Computed values

compound  space group  case  experimental value  method  result
PdAuAl2  Fm-3m  -  -  PET-MAD-S 1.6 (machine-learned potential)  average volume per atom 15.0 Å³/atom
SiC  P-4m2  biaxially strained by +0.5% in the (001) plane  unstrained SiC (R3m): volume = 10.35 Å³/atom (diffraction)  N12  average volume per atom 10.1 Å³/atom
Ga6AlNSb6  Imm2  -  -  GGA-PBEsol  formation enthalpy -0.07 eV/atom
CeAu2Ga2  I4/mmm  -  -  r²SCAN  total magnetic moment per atom 0.19 μ_B/atom